First-principles data

## MgCdMnO<sub>3</sub> (space group #156)
PW91 results
remark: doubtful: it includes the strain energy of another functional's geometry
formation energy from the elements: -1.72 eV/atom

## tetragonal WO<sub>3</sub> (space group #129), under biaxial strain of +0.8% in the (001) plane
DFT-LDA results
lowest q = 0 optical phonon frequency ν<sub>opt</sub> (minus sign if imaginary): -195.0 cm⁻¹

## Ga<sub>2</sub>Al<sub>2</sub>BP<sub>5</sub> (space group #160)
GGA-PBE results
effective mass of electrons: 0.22 m_0

## WSeTe (space group #187), under biaxial strain of +1% in the (0001) plane
vdW-DF-cx results
remark: doubtful
harmonic mean of the directional hole effective masses: 0.598 m_0

## GdWBC (space group #62)
PBE+U results
formation energy from the elements: -0.18 eV/atom

## YSc3Al2N6 (space group Cm)
WC results
calculated lowest direct bandgap: 0.685 eV

## CoPt (space group #221)
r²SCAN results
total magnetic moment per atom: 1.22 Bohr magnetons per atom
lab value: CoPt (P4/mmm): saturation moment per atom 1.2 μB (magnetization)

## Ba<sub>3</sub>HfZr<sub>2</sub>O<sub>9</sub> (space group #65)
SevenNet-l3i5 (machine-learned potential) results
cell volume per atom: 15.2 A^3/atom